Crystal	Space group	System	Functional	Remark	Result	experimental value
C6H8O5	P2/c	at 4 GPa	r²SCAN+D3(BJ)	-	volume 7.1 Å³ per atom	C6H8O5 (P2/c) at ambient pressure: volume = 8.54 Å³/atom (203 K, diffraction)
RbCaH3	Pm-3m	+2.4% biaxial strain in the (001) plane	r2SCAN	doubtful	mean electron mass 0.52 electron masses	-